BaEr2S4 (Pnma): theory against experiment

Volume. Calculations give 25.2 Å³/atom with r2SCAN meta-GGA. In the lab it is 24.88 Å³/atom (100 K, diffraction).